When RuNi6Cu in P4/mmm is calculated with MACE-MPA-0 (machine-learned potential), the elastic tensor component C44 is 125.1 GPa, the Poisson's ratio (Hill) is 0.298, the longitudinal acoustic velocity (polycrystalline average) is 5.834 km s⁻¹, the S-wave velocity of the polycrystalline material is 3.130 km s⁻¹ and the elastic-constant Debye temperature T_D is 461.2 K. We ran PET-OMat-S (machine-learned potential) on Nb3Mn5Co3Al in P3m1 and found that its elastic tensor component C44 is 68.29 GPa, its Poisson's ratio (Hill) is 0.319, its longitudinal acoustic velocity (polycrystalline average) is 6.043 km s⁻¹, its S-wave velocity of the polycrystalline material is 3.119 km s⁻¹ and its elastic-constant Debye temperature T_D is 444.6 K. When W8Pt in I4/mmm, no. 139 is calculated with SevenNet-l3i5 (machine-learned potential), the elastic tensor component C44 is 104.0 GPa, the Poisson's ratio (Hill) is 0.374, the longitudinal acoustic velocity (polycrystalline average) is 4.574 km s⁻¹, the S-wave velocity of the polycrystalline material is 2.050 km s⁻¹ and the elastic-constant Debye temperature T_D is 271.7 K. We ran PET-OMat-S (machine-learned potential) on CrCu5As in P4/mmm, no. 123 (remark: not the ground state; doubtful: it relaxed to a cell whose proportions differ from the given one's by over 8%) and found that its elastic tensor component C44 is 37.22 GPa, its Poisson's ratio (Hill) is 0.391, its longitudinal acoustic velocity (polycrystalline average) is 4.296 km s⁻¹, its S-wave velocity of the polycrystalline material is 1.820 km s⁻¹ and its elastic-constant Debye temperature T_D is 253.9 K. When MgZrS2 in P63/mmc, no. 194 is calculated with MACE-MPA-0+D3(BJ) (machine-learned potential), the elastic tensor component C44 is 67.64 GPa, the Poisson's ratio (Hill) is 0.271, the longitudinal acoustic velocity (polycrystalline average) is 6.822 km s⁻¹, the S-wave velocity of the polycrystalline material is 3.823 km s⁻¹ and the elastic-constant Debye temperature T_D is 492.5 K. We ran PBEsol on L12 ZrIr3 in Pm-3m (at 2 GPa) and found that its elastic tensor component C44 is 226.1 GPa, its Poisson's ratio (Hill) is 0.268, its longitudinal acoustic velocity (polycrystalline average) is 5.415 km s⁻¹, its S-wave velocity of the polycrystalline material is 3.050 km s⁻¹ and its elastic-constant Debye temperature T_D is 408.5 K. We ran MACE-MPA-0 (machine-learned potential) on HfMo3V2N6 in P3m1 and found that its elastic tensor component C44 is 146.6 GPa, its Poisson's ratio (Hill) is 0.303, its longitudinal acoustic velocity (polycrystalline average) is 7.707 km s⁻¹, its S-wave velocity of the polycrystalline material is 4.093 km s⁻¹ and its elastic-constant Debye temperature T_D is 631.1 K. When In8N7Sb in P-4m2, no. 115 is calculated with GFN1-xTB (tight binding), the elastic tensor component C44 is 5.70 GPa, the Poisson's ratio (Hill) is 0.418, the empirically estimated Vickers hardness is 1.838 GPa, the longitudinal acoustic velocity (polycrystalline average) is 3.677 km s⁻¹, the S-wave velocity of the polycrystalline material is 1.383 km s⁻¹ and the elastic-constant Debye temperature T_D is 176.4 K. When Nb3MoRu2 in P4/mmm, no. 123 is calculated with BEEF-vdW, the elastic tensor component C44 is 75.01 GPa, the Poisson's ratio (Hill) is 0.349, the longitudinal acoustic velocity (polycrystalline average) is 5.746 km s⁻¹, the S-wave velocity of the polycrystalline material is 2.765 km s⁻¹ and the elastic-constant Debye temperature T_D is 364.7 K. When ZnMn2TiO6 in R3, no. 146 is calculated with PBEsol, the elastic tensor component C44 is 46.70 GPa, the largest local magnetic moment (spin contribution) is 3.760 Bohr magnetons, the Poisson's ratio (Hill) is 0.337, the longitudinal acoustic velocity (polycrystalline average) is 6.990 km s⁻¹, the S-wave velocity of the polycrystalline material is 3.466 km s⁻¹ and the elastic-constant Debye temperature T_D is 539.6 K. When VZn5Ag2 in I4/mmm is calculated with PET-OMat-S (machine-learned potential), the elastic tensor component C44 is 51.89 GPa, the Poisson's ratio (Hill) is 0.306, the longitudinal acoustic velocity (polycrystalline average) is 4.285 km s⁻¹, the S-wave velocity of the polycrystalline material is 2.265 km s⁻¹ and the elastic-constant Debye temperature T_D is 303.7 K. Experimentally, CrB2 (P6/mmm) has a C44 of 143.1 GPa (single crystal, 300 K, rectangular parallelepiped resonance), a Poisson's ratio of 0.207 (300 K, Hill average of measured elastic constants) and a Debye temperature of 690 K (calorimetric, corrected for antiferromagnetic magnon contribution, low-temperature heat capacity). When AlB2-type CrB2 in P6/mmm is calculated with PET-OMat-S (machine-learned potential), the elastic tensor component C44 is 167.7 GPa, the Poisson's ratio (Hill) is 0.251, the longitudinal acoustic velocity (polycrystalline average) is 9.492 km s⁻¹, the S-wave velocity of the polycrystalline material is 5.473 km s⁻¹ and the elastic-constant Debye temperature T_D is 922.0 K. We ran SevenNet-0+D3(BJ) (machine-learned potential) on Ag2ReF6 in P-3m1 (remark: doubtful: it relaxed to a cell whose proportions differ from the given one's by over 8%) and found that its elastic tensor component C44 is 4.76 GPa, its Poisson's ratio (Hill) is 0.430, its longitudinal acoustic velocity (polycrystalline average) is 3.050 km s⁻¹, its S-wave velocity of the polycrystalline material is 1.067 km s⁻¹ and its elastic-constant Debye temperature T_D is 151.3 K. When Co4AgPd in P4/mmm is calculated with EAM (force field), the elastic tensor component C44 is 84.38 GPa, the Poisson's ratio (Hill) is 0.350, the longitudinal acoustic velocity (polycrystalline average) is 4.964 km s⁻¹, the S-wave velocity of the polycrystalline material is 2.384 km s⁻¹ and the elastic-constant Debye temperature T_D is 339.9 K. When RbCu2Zn2As3 in P-4m2, no. 115 is calculated with PET-OMat-S (machine-learned potential), the elastic tensor component C44 is 16.66 GPa, the Poisson's ratio (Hill) is 0.312, the longitudinal acoustic velocity (polycrystalline average) is 3.238 km s⁻¹, the S-wave velocity of the polycrystalline material is 1.691 km s⁻¹ and the elastic-constant Debye temperature T_D is 202.6 K. We ran SevenNet-0 (machine-learned potential) on Sr2HfPbO6 in R3, no. 146 and found that its elastic tensor component C44 is 55.71 GPa, its Poisson's ratio (Hill) is 0.294, its longitudinal acoustic velocity (polycrystalline average) is 5.112 km s⁻¹, its S-wave velocity of the polycrystalline material is 2.759 km s⁻¹ and its elastic-constant Debye temperature T_D is 374.7 K. When Ta3Cd2 in I4/mmm, no. 139 is calculated with MACE-MPA-0 (machine-learned potential) (remark: doubtful: it relaxed to a cell whose proportions differ from the given one's by over 8%), the elastic tensor component C44 is 57.74 GPa, the Poisson's ratio (Hill) is 0.364, the longitudinal acoustic velocity (polycrystalline average) is 3.215 km s⁻¹, the S-wave velocity of the polycrystalline material is 1.488 km s⁻¹ and the elastic-constant Debye temperature T_D is 185.9 K. When CuZnHgBSe4 in I-4 is calculated with PET-OMAD-S (machine-learned potential), the elastic tensor component C44 is 37.09 GPa, the Poisson's ratio (Hill) is 0.322, the longitudinal acoustic velocity (polycrystalline average) is 4.059 km s⁻¹, the S-wave velocity of the polycrystalline material is 2.078 km s⁻¹ and the elastic-constant Debye temperature T_D is 253.4 K. When Ag8In in I4/mmm, no. 139 is calculated with PET-MAD-S 1.6 (machine-learned potential), the elastic tensor component C44 is 39.90 GPa, the Poisson's ratio (Hill) is 0.354, the longitudinal acoustic velocity (polycrystalline average) is 3.429 km s⁻¹, the S-wave velocity of the polycrystalline material is 1.629 km s⁻¹ and the elastic-constant Debye temperature T_D is 208.8 K. We ran PET-OMat-S+D3(BJ) (machine-learned potential) on Cd5ZnSe4Te2 in P3m1 and found that its elastic tensor component C44 is 12.13 GPa, its Poisson's ratio (Hill) is 0.364, its longitudinal acoustic velocity (polycrystalline average) is 3.401 km s⁻¹, its S-wave velocity of the polycrystalline material is 1.573 km s⁻¹ and its elastic-constant Debye temperature T_D is 170.5 K. When Pd5SnGa in P4/mmm, no. 123 is calculated with PET-OMAD-S (machine-learned potential), the elastic tensor component C44 is 69.64 GPa, the Poisson's ratio (Hill) is 0.341, the longitudinal acoustic velocity (polycrystalline average) is 4.632 km s⁻¹, the S-wave velocity of the polycrystalline material is 2.274 km s⁻¹ and the elastic-constant Debye temperature T_D is 302.7 K. We ran CHGNet 0.3.0 (machine-learned potential) on Ba3ScAl2O9 in P-3m1 and found that its elastic tensor component C44 is 29.32 GPa, its Poisson's ratio (Hill) is 0.372, its longitudinal acoustic velocity (polycrystalline average) is 5.368 km s⁻¹, its S-wave velocity of the polycrystalline material is 2.426 km s⁻¹ and its elastic-constant Debye temperature T_D is 343.2 K. We ran PBEsol on TaCu in Pm-3m and found that its elastic tensor component C44 is 74.48 GPa and its Poisson's ratio (Hill) is 0.410. When Mg2Zn3STe4 in R3m is calculated with PET-MAD-S 1.6 (machine-learned potential), the elastic tensor component C44 is 14.55 GPa, the Poisson's ratio (Hill) is 0.315, the longitudinal acoustic velocity (polycrystalline average) is 3.862 km s⁻¹, the S-wave velocity of the polycrystalline material is 2.006 km s⁻¹ and the elastic-constant Debye temperature T_D is 218.7 K.